According to r²SCAN, C15 TaCr2 has a lattice constant a of 6.883 Å, a density of 11.61 g/cm³, a mean distance to the nearest neighbour of 2.573 Å and a mean distance from Cr to its 6 nearest neighbours of 2.433 Å. In the lab, it shows a = 6.95 Å (C15). In the lab, TaCr2 (C14, P63/mmc) shows a density of 11.2 g/cm³.
At the PBEsol level, wurtzite GaAs (P63mc) shows a mean electron effective mass of 0.03 m_e. Experimentally, GaAs (zincblende, F-43m) has an electron mass of 0.068 m_e (300 K).
At the PET-OMat-S (machine-learned potential) level, LaAg2AlIn (#123) (SL with (m, n) = (2, 2)) shows a shear modulus (Hill average) of 18.08 GPa, a Young's modulus (Hill average) of 49.71 GPa, a Poisson's ratio (Hill average) of 0.375, a longitudinal speed of sound in a polycrystal of 3.585 km/s, a transverse speed of sound in a polycrystal of 1.604 km/s and an elastic Debye temperature of 188.2 K.
At the PBEsol level, Mo2RhNi (#59) shows a density of states within about 0.4 eV of the Fermi level of 0.726 states/eV per atom.
According to AM05, BaSrO4 (#2) (SL with (m, n) = (2, 2)) has a formation energy of -2.0 eV/atom.
At the r²SCAN+rVV10 level, a 2D slab of Pb2Bi2S5 shows an electron affinity of 5.2 eV.
According to LDA, Ni2Ga2Al (P-3m1) has a density of states within about 0.4 eV of the Fermi level of 0.276 states/eV per atom.
According to LDA, TaMoCoRh (#47) (remark: doubtful: it includes the strain energy of another functional's geometry) has a formation energy of -0.2 eV/atom.
According to r²SCAN, Cr2Ru5Rh5 (#47) (SL with (m, n) = (1, 1)) has a mean distance from Ru to its 12 nearest neighbours of 2.673 Å.
At the PBEsol+DMFT level, TaCoNiAl (R-3m) (2 + 2 superlattice) shows a theoretical band gap of 0.0 eV.
At the SevenNet-l3i5 (machine-learned potential) level, HgGeBiSb (#24) (SL with (m, n) = (1, 1)) shows a formation energy of 0.1 eV/atom.
At the r²SCAN+D4 level, chalcopyrite MgSiP2 (#122) shows a volume of 21 Å³/atom. Experimentally, it has a volume of 20.65 Å³/atom (diffraction).
At the PBEsol level, HfTiV6 (#99) (SL with (m, n) = (1, 1)) shows a formation energy of 0.1 eV/atom.
At the r²SCAN level, MgZnSn2Sb4 (I-4) (1 + 1 superlattice) shows a hole mass (harmonic mean over directions) of 0.091 m_e.
At the r²SCAN level, HfNi4Hg (F-43m) shows a formation energy of -0.3 eV/atom.
At the PBEsol+DMFT level, La2PdPtGa2N2 (#11) (SL with (m, n) = (2, 2)) shows a largest lasting moment of a d shell in the paramagnet of 0.005 μB, a largest instantaneous moment of a d shell of 0.743 μB and a mass enhancement of the quasiparticles of 1.004.